Q: What does HISS give for BeZn4S5 (I-4m2)?
A: The bulk modulus is 86 GPa.

Task: estimate the DFT (PBEsol) result for tetragonal Rb2ZnGeTe4 (I-42m, tetragonal).
Answer: volume 32.8 Å³ per atom

Task: estimate the r2SCAN meta-GGA result for orthorhombic silver aluminate (Pna2_1, orthorhombic).
Answer: lowest optical phonon at the zone centre (negative if imaginary) 48.99 cm⁻¹, mean electronic relative permittivity 3.854 and long-wavelength refractive index (mean over directions) 1.963

Q: What does PET-OMat-S (machine-learned potential) give for Cd2MgSTe2 (P3m1) (remark: without LO-TO splitting)?
A: The highest zone-center phonon frequency is 273 cm⁻¹.

Q: What does DFT (PBEsol) give for orthorhombic W4Mo (Fmmm, orthorhombic) (uniaxially strained by +1.6% along [010])?
A: The density of states within about 0.2 eV of the Fermi level is 0.505 states/eV per atom, the energy relative to the unstrained cell is 4.482 meV/atom and the uniaxial stress, positive in tension is 5.882 GPa.

Task: estimate the r2SCAN meta-GGA result for cubic CsK3AuCl3 (Pm-3m, cubic).
Answer: volume 36.4 Å³ per atom

Q: What does PET-OMat-S (machine-learned potential) give for RbAu2PSe4 (I222) (at 1.5 GPa)?
A: The volume is 28.3 Å³ per atom.

Q: What does r2SCAN meta-GGA give for monoclinic Mg3ZnGe4O12 (C2, monoclinic)?
A: The density is 4.721 g/cm³, the mean distance to the nearest neighbour is 1.800 Å, the lattice constant a is 9.623 Å, the lattice constant b is 8.944 Å, the lattice constant c is 5.165 Å and the β of the conventional cell is 100.7 °.

Q: What does DFT (PBEsol) give for tetragonal Mg3Au4Zn (P4/mmm, tetragonal)?
A: The lowest optical phonon at the zone centre (negative if imaginary) is 48.65 cm⁻¹, the resistivity from phonons at 300 K (in the basal plane) is 7.109 μΩ cm, the resistivity from phonons at 300 K (along c) is 9.444 μΩ cm, the electron-phonon coupling constant λ is 0.424 and the electrons' mean free path at 300 K is 13.25 nm.

Task: estimate the BEEF-vdW result for Hg2Mg3S2Te3 (Imm2).
Answer: hole mass (harmonic mean over directions) 0.209 m_e

Q: What does MACE-MPA-0 (machine-learned potential) give for tetragonal LaZrPd2 (P4/mmm, tetragonal)?
A: The volume is 21.8 Å³ per atom.

Q: What does DFT (PBEsol) give for ZrTaW2Si2 (Fmm2) (remark: without LO-TO splitting)?
A: The highest zone-center phonon frequency is 461 cm⁻¹.

Q: What does r2SCAN+D4 give for rhombohedral magnesium nitride (R-3c, rhombohedral)?
A: The mean electronic relative permittivity is 5.369 and the long-wavelength refractive index (mean over directions) is 2.317.
Experimentally, Mg3N2 (Ia-3) has a refractive index of 2.3 (film, at 886 nm, spectroscopic ellipsometry).

Task: estimate the PET-OMat-S (machine-learned potential) result for cubic RbTcF6 (Fm-3m, cubic) (+1% biaxial strain parallel to (110)).
Answer: energy relative to the unstrained cell 0.337 meV/atom and mean in-plane stress, positive in tension 0.179 GPa

Q: What does r2SCAN meta-GGA give for hexagonal ZrAuIn (P6_3/mmc, hexagonal)?
A: The resistivity times mean free path, ρλ (along c) is 24.63 10⁻¹⁶ Ω m².

Task: estimate the r2SCAN meta-GGA result for V2CSn MAX phase.
Answer: lowest optical phonon at the zone centre (negative if imaginary) 74.70 cm⁻¹

Q: What does rVV10 give for B1 zinc oxide?
A: The highest zone-centre vibration of the computed cell is 488.3 cm⁻¹.

Q: What does RPA@r2SCAN give for rhombohedral SrPtAl2 (R3m, rhombohedral)?
A: The formation energy is -0.77 eV per atom.

Q: What does rMS-RPBEl give for orthorhombic BaCaCu4Si4 (Cmmm, orthorhombic)?
A: The density of states within about 0.2 eV of the Fermi level is 0.376 states/eV per atom.

Task: estimate the PET-OMAD-S (machine-learned potential) result for monoclinic TaSi4C3Ge2 (Cm, monoclinic) (remark: without LO-TO splitting).
Answer: highest zone-center phonon frequency 852 cm⁻¹

Q: What does r2SCAN meta-GGA give for Ag2ZnSiSSe3 (Cm) (-2.4% biaxial strain in the (100) plane)?
A: The volume is 22.6 Å³ per atom.

Q: What does r2SCAN meta-GGA give for trigonal Rh3Ge2 (P-3m1, trigonal)?
A: The resistivity from phonons at 300 K (in the basal plane) is 6.531 μΩ cm, the resistivity from phonons at 300 K (along c) is 7.775 μΩ cm, the electron-phonon coupling constant λ is 0.149 and the electrons' mean free path at 300 K is 21.99 nm.

Q: What does CAM-B3LYP+SOC give for monoclinic K2ThCu2S4 (C2/m, monoclinic) (+1% biaxial strain parallel to (100))?
A: The computed band gap is 4.90 eV.
Measurements on unstrained K2ThCu2S4 (C2/m) find a band gap of 2.17 eV (optical measurement).

Task: estimate the r2SCAN+D3(BJ) result for Bi2S3 (C2/c).
Answer: volume 27.3 Å³ per atom
Measurements on Bi2S3 (Pnma) find a volume of 25.36 Å³/atom (diffraction).

Q: What does HSEsol give for AlSiTe (R-3m)?
A: The computed smallest direct gap is 1.826 eV.

Task: estimate the PET-OMat-S (machine-learned potential) result for rhombohedral NaLi2BiI6 (R3, rhombohedral) (+1.5% biaxial strain parallel to (0001)).
Answer: energy relative to the unstrained cell 1.392 meV/atom and mean in-plane stress, positive in tension 0.391 GPa

Task: estimate the DFT (PBEsol) result for orthorhombic PbCu2O3 (Cmmm, orthorhombic).
Answer: volume 13.5 Å³ per atom

Task: estimate the HSE06 hybrid DFT result for NbRh2Cu (Fm-3m).
Answer: computed band gap 0.00 eV

Q: What does DFT (PBEsol) give for tetragonal SrCa2Zn (P4/mmm, tetragonal)?
A: The computed band gap is 0.00 eV.

Q: What does DFT (PBEsol) give for tetragonal RuNiCuAl2 (I4mm, tetragonal)?
A: The resistivity times mean free path, ρλ (in the basal plane) is 9.402 10⁻¹⁶ Ω m², the resistivity times mean free path, ρλ (along c) is 13.93 10⁻¹⁶ Ω m², the Poisson's ratio (Hill average) is 0.286, the longitudinal speed of sound in a polycrystal is 6.422 km/s, the transverse speed of sound in a polycrystal is 3.516 km/s and the elastic Debye temperature is 505.3 K.

Task: estimate the SOGGA result for CaLaAuZn (F-43m).
Answer: bulk modulus 60 GPa

Q: What does DFT (PBEsol) give for stannite CZTS (uniaxially strained by +2.25% along [100])?
A: The volume is 19.5 Å³ per atom.
As measured, unstrained Cu2ZnSnS4 (I-4) has a volume of 20.02 Å³/atom (293 K, diffraction).